{"compound": "211 MAX phase vanadium aluminium carbide", "method": "DFT-r2SCAN", "energy of formation [eV per atom]": -0.62, "observed": "formation enthalpy -188 kJ/mol, or -0.488 eV per atom (give or take 0.037, at 298 K, from a reaction's equilibrium temperature)"}